gamma TiAl by r2SCAN → V/N 16.1 Å³/atom
Ba4TeS3 in Pm-3m by PET-OMAD-S (machine-learned potential) → V/N 34.7 Å³/atom
ZnO in #216, at 8 GPa by LDA → V/N 10.9 Å³/atom; vs lab value: ZnO (P63mc) at ambient pressure: volume = 11.90 Å³/atom (298 K, diffraction)
NbP in I41md, at 12 GPa by LDA → V/N 14.5 Å³/atom